According to DFT-r2SCAN, Si: silicon with 1 B, 1 P and 1 H added, and 1 Si removed, in charge state +1, structure 191a16 has a relative energy (starting structure = 0) of -1.73 eV.
At the HSE (32% exact exchange) level, Al$_{40}$In$_{8}$N$_{48}$:C at a strain of +1% shows an energy relative to the unstrained binaries of 84 meV per cation.
At the VASP (PBEsol) level, Be-doped GaAs (10^18.85 cm⁻³) grown at 800 °C with an anion share of 0.52 shows a log10 of the free hole concentration p in cm⁻³ of 18.85, a log10 of the compensating charge density in cm⁻³ of 13.82, a log₁₀(solubility/cm⁻³) of 20.71 and a supersaturation (μ − μ$_{sat}$) of -0.865 eV.
At the DFT-r2SCAN level, Pd$_{6}$Ge$_{2}$P in #62 shows a crystal density of 10.07 g/cm^3, an E$_{hull}$ (compound itself excluded from the hull) of 27 meV atom⁻¹, a cohesion energy of 4.47 eV per atom and a total density of states (TDOS) at E$_{F}$ of 0.27 per eV per atom.
At the DFT-r2SCAN level, ZrCo$_{2}$SiC in #63 shows a magnetic moment per atom of 0.00 μB per atom.
At the the study of a defect (r2SCAN+rVV10, against HSE06's band edges, with one trapped carrier's self-interaction removed) level, interstitial H in RbGeI3 in Pna21 shows a defect formation enthalpy at mid-gap E$_{F}$ under the growth conditions most favourable to the defect of 1.38 eV.
According to VASP (PBE), a 1.15-µm-thick GeSi layer doped at 1 × 10¹⁵ cm⁻³ has an electrical breakdown voltage of 25.4 V, an electron v$_{d}$ at breakdown of 0.841 10⁷ cm/s and a field for a hole ionization rate of 10⁴ cm⁻¹ of 0.227 MV/cm.
At the DFT-r2SCAN level, SrCaAl4 in F-43m shows a crystal density of 2.92 g/cm^3, an E$_{hull}$ (compound itself excluded from the hull) of 18 meV atom⁻¹, a cohesion energy of 3.35 eV per atom and a total density of states (TDOS) at E$_{F}$ of 0.44 per eV per atom.
At the DFT-r2SCAN level, Nb$_{3}$WC$_{4}$ in #221 shows a magnetic moment per atom of 0.00 μB per atom.
According to VASP (PBEsol), GaAs, doped with 10^19 cm⁻³ Mg and 10^18.2 cm⁻³ Te, grown at 600 °C with anion share 0.55 (remark: in holes, at the solubility limit) has a log10 of the doping limit per cubic centimeter of 17.88.
According to DFT-r2SCAN, CuNb$_{2}$PS$_{2}$ in #186 has a formation energy of -1.01 eV per atom.
At the r2SCAN+rVV10 level, a (111) slab of MgAuSb in #129 shows an E$_{surf}$ of 0.62 J m⁻².
At the r2SCAN+rVV10 level, the (0001) surface of AuThN in R-3m shows an ionization potential of 5.12 eV.
At the DFT-PBEsol level, Zr$_{4}$As$_{3}$Te$_{2}$ in #164 shows a V/N of 22.6 A^3/atom.
At the r2SCAN+rVV10 level, CaHg$_{2}$F$_{6}$ in #139 shows a CBM effective mass of 0.45 m_0.
According to DFT-r2SCAN, Mn$_{3}$GaC in #221 has a V/N of 12.6 A^3/atom. As measured, it has a volume of 11.83 Å³/atom (diffraction).